Calculated properties

| compound | space group | system | functional | remark | result | measured |
|---|---|---|---|---|---|---|
| ferroelectric LiNbO3(11-20) surface | R3c, No. 161 | 10.4-Å-thick slab | HSE06@PBE | - | calculated band gap 5.04 eV | bulk LiNbO3 (R3c): optical gap = 3.78 eV (single crystal, indirect, non-reduced crystal, optical absorption) |
| NbSnSe3S | Pm | - | PBE+D3(BJ) | - | formation energy -0.59 eV/atom | - |
| Li2RhGa | F-43m | (110) surface, 4.2 Å film | PET-OMat-S (machine-learned potential) | - | surface energy 0.84 J/m2 | - |
| Mg4HfN4 | P-43m, No. 215 | neutral Hf antisite on the Mg site (site 1 of 2), 36-atom supercell, referenced to the pure elements | DFT (PBE) | doubtful: it includes the strain energy of another functional's geometry | formation energy 1.34 eV | - |
| wurtzite GeC | - | - | DFT-LDA | - | calculated smallest direct gap 2.900 eV | - |
| BN | - | S substituting for N in a sheet, 1 in 16 | r2SCAN+D3(BJ) | doubtful | ionization potential 2.99 eV | - |
| Ge4S7Se | P3m1, No. 156 | P substituting for S (site 2 of 7), doped with 3.57% phosphorus | PBE+D3(BJ) | - | lattice constant a 3.428 Å; lattice constant c 23.07 Å; mean distance from the doped site to its 3 nearest neighbours 2.436 Å; change in volume per atom -0.406 % | - |
| MgGe2Br6 | P-3m1, No. 164 | Sb substituting for Ge, on 1 of 8 sublattice sites | MACE-MPA-0 (machine-learned potential) | doubtful: it includes the strain energy of another functional's geometry | substitution energy 1.17 eV | - |
| HfZrGeSnO8 | I-4, No. 82 | neutral H interstitial, 24-atom supercell, referenced to the pure elements | DFT (PBE) | doubtful: it includes the strain energy of another functional's geometry | formation energy 2.96 eV | - |
| NiAs-type TiAs | - | Co substituting for Ti, 1-in-18 doping, with -0.8% equibiaxial strain parallel to (0001) | PET-OMat-S (machine-learned potential) | - | substitution energy 1.96 eV | - |
| BaCa5 | C2/m, No. 12 | - | DFT (r2SCAN) | - | calculated band gap 0.00 eV | - |
| LiAlS2 | C2, No. 5 | - | PBE+D3(BJ) | - | mean electronic relative permittivity 4.799 | - |
| Pb4TeS3 | Pm-3m, No. 221 | - | DFT (PBE) | doubtful: it includes the strain energy of another functional's geometry | energy of mixing from PbTe and PbS in the Fm-3m structure 70.16 meV/atom | - |
| Sb3GaSe2S2Te2 | - | sheet | DFT-LDA | doubtful: it includes the strain energy of another functional's geometry | energy of mixing from Sb3GaSe4Te2 and Sb3GaS4Te2 as such sheets 11.71 meV/atom | - |
| α-GeS | - | - | rev-vdW-DF2 | - | lattice constant a 10.55 Å; lattice constant b 3.669 Å; lattice constant c 4.304 Å; density 4.175 g/cm³; mean distance to the nearest neighbour 2.456 Å; mean spacing of the layers 5.274 Å | a = 10.494, b = 3.642, c = 4.305 Å (orthorhombic layered, single crystal, 300 K, single-crystal XRD, on the paper's own axes), density = 4.2 g/cm³ (orthorhombic, B16 type) |
| orthorhombic MnP | Pnma | (001) surface, 11.7 Å film | DFT (PBE) | - | density of states within about 0.2 eV of the Fermi level 0.567 states/eV per atom; spin polarisation near the Fermi level -36.09 %; largest spin moment on one atom 2.283 μB | - |
| InAlN2 | I-42d, No. 122 | neutral N-site vacancy, 32-atom supercell, referenced to the pure elements | DFT-LDA | doubtful: it includes the strain energy of another functional's geometry | formation energy 3.65 eV | - |
| InAlO3 | C2/m | (001) surface, 17.6 Å film | MACE-MPA-0 (machine-learned potential) | - | surface energy 1.38 J/m2 | - |
| Mg3Ru2(0 0 1) surface | P4132, No. 213 | 3.4-Å-thick slab | DFT (PBE) | - | work function 3.35 eV | - |
| LiAg3(0001) surface | P63/mmc, No. 194 | 11.7-Å-thick slab | DFT (PBE) | - | density of states at the Fermi level 0.374 states/eV per atom | - |
| tetragonal FeTe | - | - | PBE+D3(BJ) | - | density of states within about 0.2 eV of the Fermi level 0.639 states/eV per atom; mean Fermi velocity 3.270 10⁵ m/s; spin polarisation near the Fermi level 19.77 %; largest spin moment on one atom 2.039 μB | ordered moment = 2 μB (for Fe, approximate value, slight excess Fe, neutron diffraction) |
| GdS | Fm-3m | (110) surface, 9.8 Å film | DFT (r2SCAN) | not the ground state; doubtful | density of states within about 0.2 eV of the Fermi level 0.520 states/eV per atom; spin polarisation near the Fermi level 16.87 % | - |
| Cd5S3Te2 | I-4m2 | - | DFT (PBE) | - | calculated band gap 0.43 eV | CdS0.6Te0.4 (alloy): optical gap = 1.54 eV (film, direct allowed transition, Tauc plot) |
| MoSSe | Pm | Sb substituting for Se (site 2 of 4), 1 in 8 | PBE+D3(BJ) | - | substitution energy 1.88 eV | - |
| LaYO3(11-20) surface | P3m1, No. 156 | 3.8-Å-thick slab | DFT (PBE) | doubtful: it includes the strain energy of another functional's geometry | surface energy 0.89 J/m2 | - |
| Al2TeSe | R3m, No. 160 | 2D sheet, 2 monolayers | PBE+D3(BJ) | - | cleavage energy 0.27 J/m2 | - |
| MoO3-II | P21/m, No. 11 | N substituting for O (2-fold site), doped with 8.33% nitrogen | rev-vdW-DF2 | - | lattice constant a 3.945 Å; lattice constant b 3.716 Å; lattice constant c 7.235 Å; mean distance from the doped site to its nearest neighbour 1.808 Å; change in volume per atom 0.989 % | - |
| FeNiSi4 | R-3m, No. 166 | - | DFT-LDA | - | elastic constant C33 320.6 GPa; elastic constant C44 67.77 GPa; Poisson's ratio (Hill average) 0.330; longitudinal speed of sound in a polycrystal 7.575 km/s; transverse speed of sound in a polycrystal 3.817 km/s; elastic Debye temperature 550.3 K | - |
| β-Ge3N4 | - | - | HSE06@PBE | - | calculated band gap 3.14 eV | - |
| GaB3Sb4 | Pmm2, No. 25 | - | PBE+D3(BJ) | - | density of states within about 0.4 eV of the Fermi level 0.044 states/eV per atom | - |
| Sn5S7Se3 | Cm, No. 8 | - | PET-OMAD-S+D3(BJ) (machine-learned potential) | - | volume 21.8 Å³/atom | - |
| ZrPtSe2Te2 | - | Bi substituting for Te (next to 2 Pt and 1 Zr) in a sheet, doped with 25% bismuth | DFT (PBE) | doubtful | work function 4.93 eV | - |